First-principles data

Within PET-MAD-S 1.6 (machine-learned potential), Mg2MoC2F [P-6m2] is found to have a lowest Γ-point phonon frequency excluding acoustic modes (imaginary reported as negative) of 18.24 cm-1.
Within PET-OMAD-S (machine-learned potential), Hf5Nb3N8 [P2/m] is found to have a lowest Γ-point phonon frequency excluding acoustic modes (imaginary reported as negative) of -81.45 cm-1.
ordered Ga0.5Al0.5N [Pmn21] was studied in GGA-PBEsol, where its lowest Γ-point phonon frequency excluding acoustic modes (imaginary reported as negative) equals 156.4 cm-1, its average ε∞ equals 5.129 and its long-wavelength refractive index n∞ averaged over polarisation directions equals 2.265. Measurements on Ga0.5Al0.5N (alloy, P63mc) find an electronic permittivity of 4.4 (film, in the basal plane, infrared ellipsometry).
SnGeSi2Se8 [Pmmm] was studied in MACE-MPA-0 (machine-learned potential), where its lowest Γ-point phonon frequency excluding acoustic modes (imaginary reported as negative) equals -74.48 cm-1.
Within DFT-LDA, rock-salt NaCl [Fm-3m] (+1% uniaxial strain along [001]) (remark: doubtful) is found to have a lowest Γ-point phonon frequency excluding acoustic modes (imaginary reported as negative) of 184.2 cm-1.
ZrSiC2 [P63mc] was studied in MACE-MPA-0 (machine-learned potential), where its lowest Γ-point phonon frequency excluding acoustic modes (imaginary reported as negative) equals 58.97 cm-1.
Within GGA-PBE, InGaSeTe [Ima2] is found to have a lowest Γ-point phonon frequency excluding acoustic modes (imaginary reported as negative) of -33.64 cm-1.
rhombohedral AgBiSe2 [R-3m] (+3.6% uniaxial strain along [11-20], other dimensions held) was studied in MACE-MPA-0 (machine-learned potential), where its lowest Γ-point phonon frequency excluding acoustic modes (imaginary reported as negative) equals 21.60 cm-1.
Within GGA-PBE, a sheet of FeTaSe4 (+2.4% uniaxial strain along a shortest lattice vector) is found to have a lowest Γ-point phonon frequency excluding acoustic modes (imaginary reported as negative) of 103.5 cm-1.
AlPO4 [I-4] was studied in MACE-MPA-0 (machine-learned potential), where its lowest Γ-point phonon frequency excluding acoustic modes (imaginary reported as negative) equals 106.6 cm-1.
Within MACE-MPA-0 (machine-learned potential), ZrSiCSn [Pmn21] is found to have a lowest Γ-point phonon frequency excluding acoustic modes (imaginary reported as negative) of 50.24 cm-1.
Within GFN1-xTB (tight binding), NbWMo2S8 [P3m1] is found to have a lowest Γ-point phonon frequency excluding acoustic modes (imaginary reported as negative) of 11.68 cm-1.
h-BN (+1.6% uniaxial strain along [11-20], other dimensions held) was studied in GFN1-xTB (tight binding), where its lowest Γ-point phonon frequency excluding acoustic modes (imaginary reported as negative) equals 18.53 cm-1.
Within r²SCAN+D3(BJ), HfSnS2Se2 [P3m1] (-2.25% uniaxial strain along [11-20]) is found to have a lowest Γ-point phonon frequency excluding acoustic modes (imaginary reported as negative) of 18.64 cm-1.
Within GGA-PBEsol, KLiSnN2 [P-4m2] (+1% biaxial strain in the (100) plane) is found to have a lowest Γ-point phonon frequency excluding acoustic modes (imaginary reported as negative) of 85.79 cm-1.
In2NSb [P-4m2] was studied in r²SCAN, where its lowest Γ-point phonon frequency excluding acoustic modes (imaginary reported as negative) equals 59.16 cm-1.